Calculated properties

GGA-PBEsol run on B7P2Bi3Sb2 (R3m, No. 160), at 7.5 GPa finished: theoretical band gap = 0.00 eV
mTASK run on GaAl2As3 (C2221) finished: theoretical band gap = 2.67 eV
HSE06 run on t-LaVO4, at 3 GPa finished: theoretical band gap = 4.65 eV; vs experiment: LaVO4 (monoclinic monazite, P21/c) at ambient pressure: band gap = 3.5 eV (powder)
r²SCAN run on SiGeO4 (Cc), +1.6% biaxial strain in the (001) plane, other dimensions held finished: theoretical band gap = 5.38 eV
revM06 run on Al4P2AsSb (R3m, No. 160) finished: theoretical band gap = 2.22 eV
DD-RSH-CAM run on zinc-blende SiGe (F-43m) finished: theoretical band gap = 1.01 eV; vs experiment: Si0.5Ge0.5 (alloy, amorphous): optical gap = 1.45 eV (film, hydrogenated a-Si,Ge:H, about 50 at.% Ge, glow discharge, Tauc plot)
PBE0 run on HfPtSi (F-43m), -2% uniaxial strain along [001] finished: theoretical band gap = 2.39 eV
HSEsol+SOC run on BaZn2 (P6/mmm, No. 191) finished: theoretical band gap = 0.00 eV
r2SCAN0 run on Pb4SSeTe2 (R3m, No. 160) finished: theoretical band gap = 2.17 eV
r²SCAN run on K2PdO2 (Immm, No. 71) finished: theoretical band gap = 1.76 eV
PBE0-1/3 run on tetragonal SiS2 (I-42d), -1.6% biaxial strain in the (001) plane finished: theoretical band gap = 5.44 eV
r²SCAN run on MgAlInS4 (P222, No. 16) finished: theoretical band gap = 2.38 eV
HSE06 run on Y3LiAl3Ge2 (P-62m, No. 189) finished: theoretical band gap = 0.00 eV
HSE06 run on Cd5S3Te2 (R3m, No. 160) finished: theoretical band gap = 0.69 eV; vs experiment: CdS0.6Te0.4 (alloy): optical gap = 1.54 eV (film, direct allowed transition, Tauc plot)
HISS run on CaFeOS (P21, No. 4) finished: theoretical band gap = 4.06 eV; vs experiment: CaFeOS (polar hexagonal layered, CaZnOS type, P63mc): band gap = 1.43 eV (powder, diffuse reflectance UV-visible spectroscopy)
SG4 run on ecandrewsite (ZnTiO3), +1.2% biaxial strain in the (0001) plane finished: theoretical band gap = 3.04 eV; vs experiment: unstrained ZnTiO3 (R-3): band gap = 3.06 eV